Computed values

r²SCAN predicts that Cs₂LiSiS₄ in C2/m, No. 12 has a volume of 30.9 Å³/atom. r2SCAN+rVV10 gives NaOH in I41md a volume of 9.3 Å³/atom. Experimentally, NaOH (P21/m) has a volume of 10.98 Å³/atom (diffraction).